lead ferrotantalate [Fm-3m, No. 225], uniaxially strained by +1% along [111] / r2SCAN (remark: not the ground state) / largest spin moment on one atom: 3.966 μB / energy relative to the unstrained cell: 0.962 meV/atom / uniaxial stress, positive in tension: 2.335 GPa [experiment: unstrained Pb2FeTaO6 (alloy, R3m): ordered moment 3.08 μB (for Fe, 10 K, neutron powder diffraction)]
AgFeCrF6 [P42nm, No. 102] / PBE+U / largest spin moment on one atom: 3.790 μB
RbMn3As5O19 [Cm, No. 8] / PBE+U / largest spin moment on one atom: 3.240 μB
CaAlVO5 [P3121, No. 152] / r2SCAN / largest spin moment on one atom: 0.000 μB
RbNaFeO2 [C2/c, No. 15] / r2SCAN / largest spin moment on one atom: 3.550 μB
Bi2Fe2Ni2O9 [P21/c] / r2SCAN / largest spin moment on one atom: 4.040 μB
Bi2CoAlO6 [Pmm2, No. 25], (001) biaxial strain, ε = -0.8% / rev-vdW-DF2 (remark: not the ground state) / largest spin moment on one atom: 2.817 μB / energy relative to the unstrained cell: 1.403 meV/atom / mean in-plane stress, positive in tension: -2.075 GPa
RbFeGe3O8 [C2] / r2SCAN / largest spin moment on one atom: 4.050 μB